Calculated properties

[PBEsol] B2 rhodium aluminide [Pm-3m], +1.5% equibiaxial strain in (001): calculated band gap = 0.00 eV
[WC] GaAl2Bi3 [P3m1], constrained to the GaAl2Sb3 lattice: calculated band gap = 0.00 eV
[GW (G₀W₀@r²SCAN)] K6H4ClF [C2/m]: calculated band gap = 6.31 eV
[PBEsol] VWO2 [R-3m]: calculated band gap = 0.00 eV
[r²SCAN] Cu2ZnGaTe4 [C2]: calculated band gap = 0.00 eV
[HSE06+D3(BJ)] C20H17N3O3 [P1], at 0.5 GPa: calculated band gap = 4.07 eV
[HISS] Hf5WZn2 [I4/mmm]: calculated band gap = 0.00 eV
[PBEsol+DMFT] Heusler Co2FeGe [Fm-3m]: calculated band gap = 0.00 eV
[HSE06] chalcopyrite MgSnSb2: calculated band gap = 0.99 eV
[LAK] Ba3Ti2O7 [Imm2]: calculated band gap = 2.63 eV
[r²SCAN+D3(BJ)] KOsOCl4 [C2/m], [010] axis strained uniaxially by -0.8%: calculated band gap = 0.00 eV
[HSE06+D3(BJ)] TiSe2 (titanium diselenide) [Pa-3]: calculated band gap = 0.00 eV; vs lab value: TiSe2 (1T, normal state (1x1x1), P-3m1): band gap 0.08 eV (300 K, ARPES)